DFT results

MgZr2In (P4/mmm)
functional: HSE06
heat of formation: -0.2 eV per atom

barium platinum gallium germanide (BaPtGaGe2) (I4mm, tetragonal)
functional: MACE-MPA-0 (machine-learned potential)
G_VRH: 32.66 GPa
Hill-averaged Young's modulus: 84.54 GPa
single-crystal elastic constant C11: 115.2 GPa
single-crystal elastic constant C12: 40.78 GPa
single-crystal elastic constant C13: 46.75 GPa
single-crystal elastic constant C33: 117.8 GPa

yttrium lanthanum oxide (YLa3O) (Pm-3m, cubic)
functional: PBEsol
mean density of states in a window of roughly ±0.4 eV centred on EF: 0.977 states/eV per atom

Cd2MgCaSrBaSb2As2 (Cm, monoclinic), 2 + 2 superlattice
functional: MACE-MPA-0 (machine-learned potential)
mean atomic volume: 29 A^3/atom

ordered Hf0.5Zr0.5Te0.5Se0.5 (Pm, monoclinic), 1 + 1 superlattice
functional: MACE-MPA-0 (machine-learned potential)
G_VRH: 40.59 GPa
Hill-averaged Young's modulus: 106.7 GPa
maximum zone-centre phonon frequency ω_max of the modelled cell: 181.4 cm⁻¹
isotropic Poisson ratio (VRH): 0.314
polycrystalline P-wave velocity: 4.117 km s⁻¹
polycrystalline shear wave velocity: 2.143 km s⁻¹

barium iron ruthenium oxide (Ba2FeRuO6) (Fm-3m, cubic)
functional: r²SCAN
maximum site-projected spin moment: 4.002 μB

ordered KAl0.5In0.5Sb (Cm, monoclinic), 1 + 1 superlattice
functional: SG4
remark: doubtful: the gap is so narrow that the bands may be inverted
me*: 0.17 mₑ

lutetium scandium selenide (LuScSe4) (P4mm, tetragonal), 1 + 1 superlattice
functional: LDA
mean density of states in a window of roughly ±0.4 eV centred on EF: 0.174 states/eV per atom

HfZrTi2Te8 (P21/m), 2 + 2 superlattice
functional: r2SCAN+D3(BJ)
remark: doubtful: the k-mesh, or the interpolation on it, may be too coarse
mean density of states in a window of roughly ±0.4 eV centred on EF: 0.386 states/eV per atom

Si2Ge2N4SO (Cm, monoclinic), 2 + 2 superlattice
functional: PBEsol
heat of formation: -0.9 eV per atom

RuPdBaSiGe (C222, orthorhombic), 2 + 2 superlattice
functional: PBEsol
mean density of states in a window of roughly ±0.4 eV centred on EF: 0.384 states/eV per atom

ordered Pd2AgZn0.5Hg0.5 (P4/mmm, tetragonal), 1 + 1 superlattice
functional: PBEsol
mean density of states in a window of roughly ±0.4 eV centred on EF: 0.280 states/eV per atom

CuPdPtCo2Si (Pmm2, orthorhombic), 1 + 1 superlattice
functional: BEEF-vdW
mean density of states in a window of roughly ±0.4 eV centred on EF: 0.902 states/eV per atom
spin polarization near the Fermi level: -65.85 %
maximum site-projected spin moment: 1.321 μB

Zr6Ge2N (P-31m, trigonal)
functional: PET-MAD-S 1.6 (machine-learned potential)
heat of formation: -0.6 eV per atom

titanium telluride (TiTe) (P-6m2, hexagonal)
functional: r2SCAN-L
heat of formation: -0.7 eV per atom

intermetallic Cu3Ag3Al2 (Pmm2, orthorhombic), 1 + 1 superlattice
functional: OFR2
remark: doubtful: it includes the strain energy of another functional's geometry
heat of formation: -0.1 eV per atom

Hf2ZnN (Cmcm)
functional: PET-OMat-S (machine-learned potential)
G_VRH: 92.39 GPa
Hill-averaged Young's modulus: 230.2 GPa
maximum zone-centre phonon frequency ω_max of the modelled cell: 545.5 cm⁻¹
isotropic Poisson ratio (VRH): 0.246
polycrystalline P-wave velocity: 4.787 km s⁻¹
polycrystalline shear wave velocity: 2.780 km s⁻¹

intermetallic Co5Cu (P-6m2, hexagonal)
functional: RPA@PBEsol
remark: doubtful: it includes the strain energy of another functional's geometry
heat of formation: 0.0 eV per atom

chalcopyrite MgSiSb2
functional: HSE06
mean atomic volume: 30 A^3/atom

ordered Co2Zr0.5Ti0.5Si2 (P4/mmm, tetragonal), 1 + 1 superlattice
functional: BLYP
calculated VBM–CBM gap: 0.0 eV

tetragonal SiS2 (I-42d, tetragonal)
functional: rSCAN
heat of formation: -0.8 eV per atom
experiment: SiS2 (Ibam): formation enthalpy = -0.88 eV/atom (298 K, thermochemical tables)

hafnium ruthenium silicide (HfRuSi) (P-6m2, hexagonal)
functional: PBEsol
single-crystal elastic constant C33: 290.6 GPa
single-crystal elastic constant C44: 62.74 GPa
maximum zone-centre phonon frequency ω_max of the modelled cell: 360.9 cm⁻¹
isotropic Poisson ratio (VRH): 0.350
polycrystalline P-wave velocity: 5.156 km s⁻¹
polycrystalline shear wave velocity: 2.480 km s⁻¹

lanthanum palladium gallium germanide (LaPdGa2Ge) (Imm2, orthorhombic)
functional: r²SCAN
heat of formation: -0.8 eV per atom

Y2SnGe (Amm2), 3 + 3 superlattice
functional: LDA
mean density of states in a window of roughly ±0.4 eV centred on EF: 0.549 states/eV per atom

cobalt nickel indium antimonide (CoNi2InSb) (P-6m2, hexagonal)
functional: LDA
mean density of states in a window of roughly ±0.4 eV centred on EF: 0.841 states/eV per atom

ZnPbSeTe, isolated sheet, two layers, turned 180°, Se over Te
functional: HISS
remark: doubtful
conduction band minimum below the vacuum level: 4.3 eV

intermetallic Ti2Cu3Ag3 (Pmm2, orthorhombic), 1 + 1 superlattice
functional: r²SCAN
mean density of states in a window of roughly ±0.4 eV centred on EF: 0.626 states/eV per atom

CdSbP (R3m, rhombohedral)
functional: AM05
mean density of states in a window of roughly ±0.4 eV centred on EF: 0.360 states/eV per atom

FeB-type TiSi
functional: MS-B86bl
mean density of states in a window of roughly ±0.4 eV centred on EF: 0.383 states/eV per atom

intermetallic CoNiGa2 (P4/mmm, tetragonal), 1 + 1 superlattice
functional: LDA
calculated VBM–CBM gap: 0.0 eV

ordered Ba0.5Sr0.5CdBiH (P4mm, tetragonal), 1 + 1 superlattice
functional: M08-SO
remark: doubtful
extinction coefficient κ (λ = 589 nm): 0.000

Cd2MgCaSr2Sb2As2 (Cm, monoclinic)
functional: r²SCAN
me*: 0.37 mₑ